Simulation summary

According to PBEsol, titanium molybdenum carbide (TiMoC₂) in P4/mmm (on the lattice of TiZrC2) has a calculated electronic band gap of 0.00 eV.
According to MS2, gallium aluminum oxide (GaAlO₃) in R3c has a calculated electronic band gap of 4.24 eV. Experiment gives GaAlO3 (alloy, R-3c) a band gap of 6.45 eV (film, XPS energy-loss onset).
At the HSE06 level, Ni₃O₆S in R3 (+1.5% biaxial strain in the (0001) plane, other dimensions held) (remark: not the ground state) shows a calculated electronic band gap of 2.87 eV.
According to LDA, mercury aluminum sulfide (HgAl₂S₄) in Fd-3m has a calculated electronic band gap of 1.34 eV.
At the PBE0 level, AlAsInP in R3m (on the lattice of InGaPAs) shows a calculated electronic band gap of 2.21 eV.
According to PBE+D3(BJ), Nb₂S₂SeTe in R3m (+0.75% biaxial strain in the (0001) plane) has a calculated electronic band gap of 0.00 eV.
At the HSE03 level, GeN₄Si₂ in R3m (-3% uniaxial strain along [0001]) shows a calculated electronic band gap of 3.41 eV.
According to PBEsol, CMn₂ReSn in P4/mmm (-0.5% biaxial strain in the (001) plane) has a calculated electronic band gap of 0.00 eV.
According to GW (G₀W₀@LDA), C₂PbSi in P-4m2 has a calculated electronic band gap of 1.50 eV.
According to HSE06@PBE, a sheet of AlBAs2 has a calculated electronic band gap of 2.20 eV.
According to PBE, Cd₃HgS₂Se₂ in Pm has a calculated electronic band gap of 0.25 eV.
At the AM05 level, strontium rhenium hydride (Sr₃ReH₇) in P6₃/mmc (+3% uniaxial strain along [0001]) shows a calculated electronic band gap of 0.97 eV.
At the vdW-DF level, GeMoSi₃Zr in Amm2 (on the lattice of WMoGeSi3) shows a calculated electronic band gap of 0.00 eV.
At the rSCAN level, In2AlP2As in Imm2 (on the lattice of In2GaP2As) shows a calculated electronic band gap of 1.46 eV.
According to r²SCANh, ordered InSe₀.₇₅S₀.₂₅ in P-6m2 has a calculated electronic band gap of 1.21 eV.
According to LDA, hafnium tungsten antimonide (Hf₃W₃Sb₂) in R32 (on the lattice of Ti3W3Sb2) has a calculated electronic band gap of 0.00 eV.
According to PBE0, NaIF2 in R-3m has a calculated electronic band gap of 4.63 eV.
According to HSE06, CuAu-ordered Ga₀.₅Al₀.₅N has a calculated electronic band gap of 4.14 eV.
At the LDA level, ordered W₀.₅Mo₀.₅O₃ in Pmm2 (+1% biaxial strain in the (010) plane) (remark: doubtful: the gap is so narrow that the bands may be crossed or inverted) shows a calculated electronic band gap of 0.14 eV.
At the HSE06 level, SrBaTi2O6 in Fm-3m shows a calculated electronic band gap of 3.27 eV. When Ba0.5Sr0.5TiO3 (alloy, Pm-3m) is measured, the optical gap is 3.05 eV (film, spin-coated at 5500 rpm on Si, annealed at 850 C, Tauc plot from reflectance).
At the HSE06+D3(BJ)-ATM level, In2WO6 in P42/mnm shows a calculated electronic band gap of 2.94 eV.
According to PBE, the Ta-Al-Ni compound Ta₂AlNi in Pmm2 (at 8 GPa) has a calculated electronic band gap of 0.00 eV.
According to HSE06@PBE, N₄Si₃ in P6₃/m (at 15 GPa, started as P63/m) has a calculated electronic band gap of 5.99 eV. When N4Si3 (amorphous) at ambient pressure is measured, the band gap is 5.0 eV (approximate value).
At the r2SCAN level, strontium scandium zirconium oxide (SrSc₂ZrO₆) in Pmc2₁ (on the lattice of SrSc2TiO6) shows a calculated electronic band gap of 4.12 eV.
At the HSE06 level, rocksalt CdS in Fm-3m shows a calculated electronic band gap of 0.89 eV. When CdS (phase not stated) is measured, the band gap is 2.4 eV (bulk crystal).
According to r2SCAN, a sheet of ClNZr (+2.4% biaxial strain in its plane) has a calculated electronic band gap of 2.04 eV.
According to WC, a sheet of HgSiCSe has a calculated electronic band gap of 0.00 eV.
According to GW (G₀W₀@PBE), rutile F₂Mg in P4₂/mnm (-1.5% biaxial strain in the (001) plane) has a calculated electronic band gap of 11.23 eV. As measured, unstrained F2Mg (P42/mnm) has a band gap of 12.4 eV (reflectance).
At the HSEsol level, ordered SnS₀.₅Se₁.₅ in P3m1 (on the lattice of Pt2SSe3) (remark: doubtful: the step to a band edge, which was taken from another method's bands, may not hold here) shows a calculated electronic band gap of 0.00 eV.
At the PBEsol level, cobalt nickel silicide (CoNi₂Si₆) in P-3m1 (-3% biaxial strain in the (0001) plane) shows a calculated electronic band gap of 0.00 eV.
According to r2SCAN, the Ni-W compound NiW₂ in Fm-3m has a calculated electronic band gap of 0.00 eV.
At the HSE06@PBE level, Si3C5 in P-43m (-2.25% biaxial strain in the (001) plane, other dimensions held) shows a calculated electronic band gap of 2.12 eV.